Simulation summary

formula	symmetry	theory	remark	cell volume per atom [Å^3/atom]	lab value
wurtzite MnS	-	mBEEF	not the ground state	22.5	MnS (F-43m): volume = 21.95 Å³/atom (diffraction)
Ba4Al6O12Te	I-43m	DFT-HSE06	-	19.2	-